DFT results

According to r²SCAN+rVV10, tetragonal MnSe (No. 119) has a highest spin magnetic moment among all atomic sites of 4.359 μ_B.
According to HSE06, a neutral O interstitial (O_i) in trigonal SrCoO6At (No. 149) (simulation box of 27 atoms) (remark: doubtful: differences from other cells or methods may come from unequal k-meshes, smearings or other settings) has a highest spin magnetic moment among all atomic sites of 1.334 μ_B.
According to PBEsol, tetragonal UOS (No. 129) has a highest spin magnetic moment among all atomic sites of 1.556 μ_B. Measurements on it find an ordered moment of 1.9 μB (for U, 4.2 K).
According to r2SCAN, a (110)-oriented slab of Mg2Sc2MnS6 (slab thickness of about 10 Å, indexed in the ordered cell, S atoms nearest the surface replaced with O) (remark: doubtful: the result may have an error that comes from the set-up or the analysis) has a highest spin magnetic moment among all atomic sites of 4.211 μ_B.
At the SCAN level, Na3LiMn2Br4Cl4 (Pm) shows a highest spin magnetic moment among all atomic sites of 4.537 μ_B.
According to HSE06, a Re-for-Ta substitution (Re_Ta) in wolframite-type ScTaO4 (substitution level 1/4) (remark: doubtful: differences from other cells or methods may come from unequal k-meshes, smearings or other settings) has a highest spin magnetic moment among all atomic sites of 1.055 μ_B.
According to r²SCAN+D3(BJ), the (001) surface of LiTiSi2O6 (C2/c) (5.0 Å film) has a highest spin magnetic moment among all atomic sites of 0.137 μ_B.
According to PBEsol+U, a (100)-oriented surface of melilite-type Ba2CuGe2O7 (8.5 Å thick) has a highest spin magnetic moment among all atomic sites of 0.597 μ_B.
According to HSE06, a Nb-for-Mo substitution (Nb_Mo) (next to 4 S and 2 Se) in monoclinic Mo2V2S3Se5 (No. 6) (substitution level 1/4) has a highest spin magnetic moment among all atomic sites of 1.289 μ_B.
At the optB88-vdW level, monoclinic FeOBr (No. 13) shows a highest spin magnetic moment among all atomic sites of 3.684 μ_B.
At the MVS level, Ru substituting for Fe in Sr3HfFe2O9 (P-3m1) (1 in 6) (remark: doubtful: the cells may differ in a second way, such as a distortion that only some of them made, so their differences needn't come from the stated change) shows a highest spin magnetic moment among all atomic sites of 3.827 μ_B.
According to HSE06, Ba3MnSb2O9 (P-3m1) has a highest spin magnetic moment among all atomic sites of 4.530 μ_B. In the lab, Ba3MnSb2O9 (C2/c) shows an ordered moment of 4.08 μB (for Mn, 2.3 K, powder neutron diffraction).